| compound | space group | system | method | result | lab value |
|---|---|---|---|---|---|
| Ti | P6/mmm | +1.5% shear strain between [11-20] and [0001] | DFT (PBEsol) | electrical resistivity at 300 K 52 micro-ohm cm | unstrained Ti (hexagonal): resistivity 42 μΩ cm (ideal (bulk) value) |
| NaPd | Fd-3m | - | DFT (PBEsol) | average volume per atom 17 Å³/atom | - |
| Na4MgZn3As4 | I-42m | - | DFT (PBEsol) | formation enthalpy -0.5 eV atom⁻¹ | - |
| In | Cmce | - | SCAN | computed band gap 0.0 eV | In (I4/mmm): band gap 0 eV (a metal, no gap) |
| rock salt MgS | - | under an applied pressure of 5 GPa | DFT (PBEsol) | average volume per atom 16 Å³/atom | MgS (Fm-3m) at ambient pressure: volume 17.61 Å³/atom (diffraction) |
| rock salt ScAs | Fm-3m | - | MACE-MPA-0 (machine-learned potential) | average volume per atom 21 Å³/atom | volume 20.39 Å³/atom (diffraction) |
| WRu2Al | Fm-3m | - | DFT (PBEsol) | lowest optical phonon frequency at Γ (imaginary shown as negative) 146.6 cm-1 | - |
| CsCl-type ScCd | - | - | AM05 | density of states within about 0.2 eV of the Fermi energy 1.080 states/eV per atom; average electron speed at the Fermi level 3.233 10⁵ m/s | - |
| hawleyite (CdS) | - | - | DFT (PBEsol) | unit-cell edge length a 5.833 angstrom; crystallographic density D_x 4.836 g/cm³; nearest-neighbor distance averaged over all atoms 2.526 angstrom; mean interatomic distance between cadmium and its 4 nearest neighbouring atoms 2.526 angstrom | a = 5.82 Å (zincblende, 300 K), density 4.87 g/cm³ (hawleyite, calculated from X-ray cell) |
| ZrV3 | Fm-3m | - | DFT (PBEsol) | longitudinal acoustic velocity (polycrystalline average) 5.302 km s⁻¹; speed of sound (shear waves, polycrystal) 1.951 km s⁻¹; θ_D^el 267.4 K | - |
| RbYS2 | R-3m | under biaxial strain of -1% in the (0001) plane | DFT (PBEsol) | Voigt–Reuss–Hill shear modulus 29.54 GPa; aggregate Young's modulus Y (VRH) 73.82 GPa; elastic modulus C11 94.04 GPa; elastic modulus C12 26.99 GPa; elastic modulus C13 27.79 GPa | - |
| TiSi2C3 | P3m1 | under biaxial strain of +1.5% in the (0001) plane | HSE06 hybrid DFT | computed band gap 2.2 eV | - |